the lutetium manganese silicide LuMn4Si2 (P4_2/mnm, #136) was studied in r²SCAN, where its density equals 6.95 g/cm³, its energy above competing phases equals -14 meV/atom, its cohesive energy equals 4.25 eV/atom and its states at Fermi level equals 0.49 per eV per atom. Mg(OH)2·H2O (Cm, #8) was studied in vdW-DF-cx, where its volume equals 8.0 Å³/atom. K2MgSnSe4 (I-42m) was studied in GGA-PBE, where its net moment equals 0.00 μB/atom. the sodium tin arsenide NaSnAs (P6_3mc, #186) was studied in r2SCAN+rVV10, where its density equals 4.47 g/cm³, its energy above competing phases equals -23 meV/atom and its cohesive energy equals 2.97 eV/atom. Within a learned potential, which relaxed it where DFT didn't, the cesium copper chromium selenide CsCuCrSe3 (Cmcm, #63) is found to have a volume, as a learned potential alone relaxes it of 24.14 Å³ per atom, a formation energy, as a learned potential alone relaxes it of -0.742 eV per atom and an energy above rivals, as a learned potential alone relaxes it of 57 meV per atom. the lithium cobalt manganese fluoride LiCoMnF6 (P4_2nm, #102) was studied in r2SCAN+U, where its density equals 3.85 g/cm³. Within r²SCAN, Pt2Si (P-62m) is found to have a shear modulus of 30 GPa and a Young's modulus of 87 GPa. Within r2SCAN+U+rVV10, the potassium iron fluoride K3Fe8F24 (C2, #5) (remark: the magnetic order is undecided) is found to have a largest atomic moment of 4.09 μB, a magnetisation of 0.15 T and a lead of parallel spins over the best other order of -4 meV per magnetic atom. Hf2Br3Cl3 (Amm2, #38) was studied in r2SCAN+rVV10, where its net moment equals 0.00 μB/atom. Within r²SCAN, ScAl(BO3)2 (P312) is found to have a shear modulus of 106 GPa and a Young's modulus of 269 GPa. PbThO3 (P21/m) was studied in HSE, where its theoretical band gap equals 3.67 eV. the cesium copper chromium chloride Cs2CuCrCl6 (Fm-3m, #225) was studied in r2SCAN+U, where its density equals 3.98 g/cm³ and its energy above competing phases equals 47 meV/atom. Sr2NiTeO6 (I4/m, #87) was studied in r²SCAN, where its theoretical band gap equals 2.20 eV. Experiment gives Sr2NiTeO6 (C2/m) an optical gap of 3.97 eV (at room temperature, by diffuse reflectance, on a powder). Within r²SCAN, the aluminum vanadium oxide AlVO4 (P-1, #2) (non-spin-polarized) is found to have a theoretical band gap of 2.33 eV. hexagonal Ge2Sb2Te5 (P-3m1) was studied in r2SCAN+D4, where its density equals 6.31 g/cm³. When it is measured, the density is 6.441 g/cm³ (trigonal, X-ray density). the cesium chromium fluoride CsCrF4 (C2/c, #15) was studied in r2SCAN+U+rVV10, where its theoretical band gap equals 3.60 eV.